According to DFT (PBE), ordered Hf₀.₇₅Zr₀.₂₅N in I4/mmm ((110) plane strained biaxially by +2.4%) has a mean atomic volume of 12.2 Å³ per atom.

According to DFT-LDA, ordered AlAs₀.₅P₀.₅ in P-6m2 has a mean atomic volume of 24.1 Å³ per atom.

According to DFT (PBE), beryllium fluoride in Fm-3m has a ΔEf of -2.34 eV atom⁻¹. Experimentally, BeF2 (phase not stated) has a formation enthalpy of -1051.9 kJ/mol (298 K).

At the GFN1-xTB (tight binding) level, ordered Sn₀.₁Si₀.₄Ge₀.₅ in R3m (-1.6% strain applied along the [0001] axis) shows a strain-induced change in total energy of 2.165 meV/atom and an axial stress under uniaxial loading (tensile positive) of -1.812 GPa.

According to revPBE, MnFePtNi in Pmmm (+1% biaxial strain in the (100) plane) (remark: not the ground state) has a magnetic moment of 1.59 μB/atom.

At the DFT-LDA level, ordered AlAs₀.₅Sb₀.₅ in R3m ((11-20) plane strained biaxially by +1%) shows a mean atomic volume of 25.9 Å³ per atom.

At the DFT-LDA level, PtMo3Te8 in Pmm2 (+1.5% biaxial strain in the (010) plane, other dimensions held) shows a calculated E_gap of 0.00 eV.

According to r2SCAN meta-GGA, ordered Sn₀.₅Si₀.₅O₂ in R-3m has a calculated E_gap of 3.31 eV.

According to HSE06 hybrid DFT, ordered Al₀.₇₅In₀.₂₅N in P-43m (P-43m atomic arrangement) has a calculated E_gap of 3.77 eV.

At the DFT-LDA level, Ag2In2SSe3 in C2 (-1.5% uniaxial strain along [100]) shows a strain-induced change in total energy of 0.647 meV/atom and an axial stress under uniaxial loading (tensile positive) of -0.515 GPa.

According to DFT-LDA, ThO2 in Fm-3m (-2% biaxial strain in the (001) plane) has a calculated Eg (direct) of 4.412 eV. As measured, unstrained ThO2 (Fm-3m) has a band gap of 5.75 eV.

According to r2SCAN meta-GGA, ordered Ga₀.₅In₀.₅N in P3m1 has a mean atomic volume of 13.5 Å³ per atom.

According to PET-OMat-S (machine-learned potential), La₂PbSnS₆ in P2₁/c has a ΔEf of -1.22 eV atom⁻¹.

At the SevenNet-l3i5+D3(BJ) (machine-learned potential) level, ordered Sc₀.₅In₀.₅N in C2/m shows an isotropic shear modulus μ (Hill approximation) of 99.55 GPa, a Young's modulus (Voigt–Reuss–Hill average) of 254.6 GPa, a Poisson's ratio νH in the Hill approximation of 0.279, a polycrystalline longitudinal sound velocity of 7.071 km/s, a transverse sound velocity vt of the polycrystalline aggregate of 3.917 km/s and a Debye temperature (elastic) of 567.2 K.

At the PET-OMAD-S (machine-learned potential) level, HfNi₂Si₂ in I4/mmm shows a mean atomic volume of 13.3 Å³ per atom.

At the rev-vdW-DF2 level, hydrogen chloride in I4mm (1 GPa) shows a calculated E_gap of 5.00 eV.

According to MEAM (force field), MnNi₂ in I4/mmm (remark: not the ground state) has a B0 of 167 GPa.

At the PBE+D3 level, mercury in P6/mmm (-1.6% strain applied along the [0001] axis) shows an avg. Fermi velocity vF of 10.59 10⁵ m/s.

According to Stillinger-Weber (force field), ordered HgSe₀.₅Te₀.₅ in R3m has a mean atomic volume of 30.8 Å³ per atom.

According to DFT (PBE), AuSn2Sb2 in C2/c has a ΔEf of 0.01 eV atom⁻¹.

At the r2SCAN meta-GGA level, ScYO₃ in R32 (remark: doubtful) shows a hole conductivity effective mass (directional harmonic mean) of 1.935 m_e.

At the r2SCAN+rVV10 level, B₃N₂As in P-6m2 shows a mean atomic volume of 12.3 Å³ per atom.

According to PET-OMat-S (machine-learned potential), AlB₃N₂P₂ in R3m (6 GPa) has a mean atomic volume of 9.8 Å³ per atom.

According to TPSS, GeSi₃C₃Sn in P3m1 (12 GPa) has a mean atomic volume of 13.1 Å³ per atom.

At the DFT (PBE) level, ZrMo2O8 in C2/c (-2% uniaxial strain along [100]) shows a unit-cell edge length a of 11.27 angstrom, a cell parameter along the b axis of 8.221 angstrom, a lattice parameter c of 7.571 angstrom, a ρ of 4.587 g cm⁻³, an average nearest-neighbor distance of 1.841 angstrom and a min. Zr–1NN distance of 2.125 angstrom. In the lab, ZrMo2O8 (C2/c) shows a = 11.424, b = 7.93, c = 7.461 Å (single crystal, 293 K, single-crystal X-ray diffraction, on the paper's own axes). In the lab, unstrained ZrMo2O8 (monoclinic, C2/c) shows a density of 4.771 g/cm³ (powder, X-ray density, X-ray diffraction).

According to LAK, W in Im-3m has a B0 of 306 GPa. In experiments on it, the bulk modulus is 323.2 GPa (298 K, isothermal).

At the MACE-MPA-0 (machine-learned potential) level, Ni5S8 in C2/m (+1% biaxial strain in the (001) plane) shows a mean atomic volume of 16.0 Å³ per atom.

At the r2SCAN+rVV10 level, ordered Ge₀.₅Si₀.₅C in P-6m2 ((0001) plane strained biaxially by -0.75%) shows a mean atomic volume of 15.0 Å³ per atom.

At the DFT-LDA level, Li₂SbNbO₆ in R3 shows a mean atomic volume of 10.3 Å³ per atom.

At the DFT (PBE) level, Mn2Sb in P4/nmm (spins ferromagnetic) shows a DOS near EF (about ±0.2 eV) of 0.865 states/eV per atom, a DOS spin polarization near EF of -20.03 % and a highest spin magnetic moment among all atomic sites of 2.924 μ_B. When Mn2Sb (Cu2Sb type, P4/nmm) is measured, the ordered moment is 3.9 μB (for Mn, Mn2 site, antiparallel to Mn1).

According to PET-OMAD-S (machine-learned potential), TiSiC₂ in P3m1 (remark: without LO-TO splitting) has a maximum zone-center phonon frequency (no LO-TO splitting) of 839 cm^-1.

According to r2SCAN meta-GGA, Au₄PbSnP₄ in Amm2 (2 GPa) has a mean atomic volume of 20.5 Å³ per atom.